monoclinic AgCoCu (space group C2/m, #12), (110) surface, 10.1 Å slab by DFT-HSE06 (remark: doubtful: the cells may be in different spin or electronic states, so their differences needn't come from the stated change) → largest on-site spin moment 2.065 μB
Hf2TiTe6 (space group C2/m), sheet, 2 layers by optB88-vdW → computed electronic band gap 0.00 eV
RbYTlInI6 (space group R3) by DFT-r2SCAN → V/N 48.5 Å^3/atom
tetragonal FeIrPt6 (space group I4/mmm, #139), (100) surface, 3.9 Å slab by DFT-PBEsol → work function 5.62 eV
monoclinic As2Cu2K3Rb (space group Pm, #6), neutral missing As atom (v_As) (8-fold site), 32-site supercell, all Δμ = 0 relative to the elemental phases by PET-OMat-S (machine-learned potential) (remark: doubtful: a label or description may not fit the structure that was computed) → defect formation enthalpy ΔHf 3.01 eV
hexagonal Co5Ir (space group P-62m, #189), Co-site Zn (Zn_Co) (next to 9 Co and 3 Ir), substitution level 1/30 by DFT-PBEsol → substitutional energy 0.04 eV
mitrofanovite Pt3Te4 (space group R-3m, #166), Pt-site Ga (Ga_Pt) (next to 3 Pt and 3 Te), substitution level 1/12 by DFT-HSE06 → electronic DOS in a window of about ±0.4 eV centered on the Fermi energy 0.279 states/eV per atom
orthorhombic STe2Zn3 (space group Imm2, #44), (010) surface, 12.4 Å slab by DFT-r2SCAN → electron affinity 3.53 eV
monoclinic CdHg2MgS3Se (space group Pm, #6) by DFT-PBEsol → maximum zone-centre phonon frequency ω_max of the modelled cell 327.8 cm^-1, E_mix (ref. CdHg3S3Se and CdMg3S3Se, both Amm2) 7.673 meV per atom
hexagonal As2Ca6Ni (space group P-62m, #189), neutral Ni antisite on the As site (Ni_As), calculated in a cell of 27 atoms by optB88-vdW → electronic DOS in a window of about ±0.4 eV centered on the Fermi energy 0.540 states/eV per atom
hexagonal Ca5Ir3O6S6 (space group P-62m, #189) by DFT-r2SCAN → formation energy -1.42 eV/atom
tetragonal Fe2MnNi12Pt (space group I4/mmm, #139) by DFT-PBEsol → electronic DOS in a window of about ±0.4 eV centered on the Fermi energy 1.032 states/eV per atom, spin polarization near EF -37.12 %, largest on-site spin moment 3.376 μB
cubic H6Rb3Rh (space group Fm-3m, #225) by DFT-r2SCAN → lattice constant a 8.695 Å
delta-Al3Pd2, Pd-site Ag (Ag_Pd), x_Ag = 5.56% by DFT-HSE06 → electronic DOS in a window of about ±0.4 eV centered on the Fermi energy 0.203 states/eV per atom
orthorhombic CaSn2Te3 (space group Immm, #71), (100) surface, 11.2 Å slab by HSE03 → computed electronic band gap 0.53 eV
cubic MgZn2Zr (space group Fm-3m, #225), (110) surface, 6.9 Å slab by AM05 → electronic DOS in a window of about ±0.2 eV centered on the Fermi energy 0.628 states/eV per atom
trigonal CN3Nb2Ta2 (space group P-3m1, #164), (11-20) surface, 4.6 Å slab by HSE12 (remark: doubtful: it includes the strain energy of another functional's geometry) → surface energy σ 2.72 J m⁻²
tetragonal Cl4Cu2Zn (space group I-42m, #121), (101) surface, 14.2 Å slab by DFT-PBEsol → surface energy σ 0.10 J m⁻²
cubic CrMo (space group Fd-3m, #227), (311) surface, 7.2 Å slab by DFT-PBEsol → surface energy σ 3.63 J m⁻²
tetragonal CoMn2 (space group I41/amd, #141) by DFT-r2SCAN (remark: not the ground state; doubtful: it relaxed to a cell whose proportions differ from the given one's by over 8%) → elastic tensor component C44 87.96 GPa, largest on-site spin moment 3.841 μB
Ca2MgAu3Al4 (space group C222), Ge substituting for Al (site 3 of 3), 1 in 12 by BEEF-vdW (remark: doubtful: it includes the strain energy of another functional's geometry) → substitutional energy -0.31 eV
tetragonal HfMn2Ti3 (space group P4/mmm, #123) by DFT-r2SCAN → lattice constant a 3.016 Å, c lattice constant 10.06 Å, calculated density 7.835 g/cm³, average distance from each atom to its closest neighbor 2.613 Å, mean Hf–neighbor distance (12 nearest neighbors) 3.042 Å
Bi2S3Sb2Se3, Sb-site Si (Si_Sb) (6-fold site) in a sheet, substitution level 1/12 by DFT-PBEsol → largest on-site spin moment 0.039 μB
pyrite-type magnesium peroxide, Mg-site Ca (Ca_Mg), substitution level 1/16 by TASK → computed maximum gap around the Fermi energy 5.145 eV, computed energy gap between occupied and unoccupied states 5.145 eV; vs measured: MgO2 (Pa-3): optical gap 4.41 eV (nanostructure, UV-Vis absorption)